tetragonal SrRhZnAl₂ (I4mm) was studied in HSE, where its mean atomic volume equals 20.3 Å^3/atom. Within optB88-vdW, hexagonal TiAlSi (P6̄2m) (keeping the ScAlSi lattice) is found to have an average DOS within approximately ±0.2 eV of the Fermi level of 0.861 states/eV per atom. tetragonal BaCaLa₂Ir (P4/mmm) was studied in PET-OMAD-S (machine-learned potential), where its G_H equals 18.55 GPa, its Young's modulus (Voigt–Reuss–Hill average) equals 47.47 GPa, its C11 equals 87.09 GPa, its C12 equals 28.58 GPa, its C13 equals 13.67 GPa and its C33 equals 52.29 GPa. Within r²SCAN, orthorhombic Mg₃ZnCd (Imm2) (P = 1 GPa) is found to have a mean atomic volume of 20.4 Å^3/atom. orthorhombic WMoIrPt (Pmmm) was studied in r²SCAN, where its electrical resistivity at 300 K equals 14.1 μΩ·cm. Within HSE, rhombohedral CaCd₂Zn₂Te₅ (R3m) (uniaxially strained by +1.5% along [0001]) is found to have a mean atomic volume of 34.5 Å^3/atom. tetragonal Rb₂TaSCl₅ (I4mm) was studied in PET-OMAD-S (machine-learned potential), where its C44 equals 6.96 GPa, its Poisson's ratio ν_H in the Hill approximation equals 0.292, its isotropic aggregate V_P equals 2.372 km/s, its transverse wave speed c_T in a polycrystalline solid equals 1.286 km/s and its θ_D from the mean sound velocity equals 141.1 K. Within TASK, CuAl2SbSe2 (I-4m2) is found to have a hole eff. mass (directional harmonic avg.) of 0.457 m_e. Within MACE-MPA-0 (machine-learned potential), trigonal Sc₂HfRh₂ (P3̄m1) is found to have a G_H of 39.82 GPa, a Young's modulus (Voigt–Reuss–Hill average) of 107.0 GPa, a C11 of 167.0 GPa, a C12 of 88.93 GPa, a C13 of 92.84 GPa and a C33 of 147.1 GPa. Within MACE-MPA-0 (machine-learned potential), tetragonal Ti₄CuAg (P4/mmm) is found to have a lowest zone-center optical phonon frequency (negative if imaginary) of 79.14 1/cm. Hf2SnNbSe8 (P3m1) was studied in HSE, where its average DOS within approximately ±0.4 eV of the Fermi level equals 0.169 states/eV per atom. tetragonal Fe₂CuPt (P4/mmm) was studied in r2SCAN+rVV10, where its average DOS within approximately ±0.4 eV of the Fermi level equals 0.513 states/eV per atom, its spin polarization P close to the Fermi level equals -59.30 % and its largest atomic spin magnetic moment equals 3.110 Bohr magnetons. orthorhombic RuN₂ (Pnnm) was studied in r2SCAN+rVV10, where its average DOS within approximately ±0.4 eV of the Fermi level equals 0.451 states/eV per atom. Within r²SCAN, HfZrVN2 (R3m) is found to have a mean atomic volume of 12.6 Å^3/atom. TiTaMnIr (F-43m) was studied in MACE-MPA-0 (machine-learned potential), where its G_H equals 86.13 GPa, its Young's modulus (Voigt–Reuss–Hill average) equals 227.6 GPa, its C11 equals 321.8 GPa, its C12 equals 157.6 GPa, its C44 equals 88.91 GPa and its Poisson's ratio ν_H in the Hill approximation equals 0.321. orthorhombic RuGa₂ (Fddd) was studied in GGA-PBEsol, where its mean atomic volume equals 13.8 Å^3/atom. When unstrained InVO4 (Cmcm) is measured, the volume is 13.53 Å³/atom (diffraction). Within GGA-PBEsol, wolframite-type InVO4 (P2/c) (+3% biaxial strain in the (001) plane) is found to have a mean atomic volume of 11.3 Å^3/atom. Within r²SCAN, orthorhombic TiTaSi₂ (Pmc2₁) is found to have a calculated density of 7.943 g/cm³, a mean NN distance of 2.480 angstrom, a lattice parameter along the a axis of 3.698 angstrom, a unit cell dimension b of 4.989 angstrom, a c-axis length of 6.459 angstrom and an avg. NN distance at the Ta site (7 neighbors) of 2.630 angstrom. cubic Ba₃MgO (Pm3̄m) (under biaxial strain of -2% in the (001) plane) was studied in GGA-PBEsol, where its mean atomic volume equals 32.8 Å^3/atom. In the lab, unstrained WS2 (P63/mmc) shows a volume of 17.68 Å³/atom (diffraction). Within MACE-MPA-0+D3(BJ) (machine-learned potential), tungstenite (WS₂) (P6₃/mmc) (under biaxial strain of -0.75% in the (0001) plane) is found to have a mean atomic volume of 17.7 Å^3/atom. Within GGA-PBEsol, monoclinic NaInSTe (Cc) is found to have a total (electronic + ionic) dielectric constant of 9.5. Within TPSS, NiAs-type TiS is found to have an average DOS within approximately ±0.2 eV of the Fermi level of 0.547 states/eV per atom and a mean carrier speed at the Fermi energy of 2.666 10⁵ m/s. Experimentally, LuVO4 (I41/amd) has a bulk modulus of 147 GPa (powder, high-pressure X-ray diffraction in methanol-ethanol). Within PET-OMAD-S (machine-learned potential), scheelite-type LuVO₄ is found to have a bulk modulus of 112 GPa. Measurements on BP (F-43m) find a Poisson's ratio of 0.19. Measurements on BP (zincblende, F-43m) find a Debye temperature of 1025 K. wurtzite BP (P63mc) was studied in GGA-PBEsol, where its C44 equals 133.6 GPa, its Poisson's ratio ν_H in the Hill approximation equals 0.135, its isotropic aggregate V_P equals 11.37 km/s, its transverse wave speed c_T in a polycrystalline solid equals 7.380 km/s and its θ_D from the mean sound velocity equals 1066 K.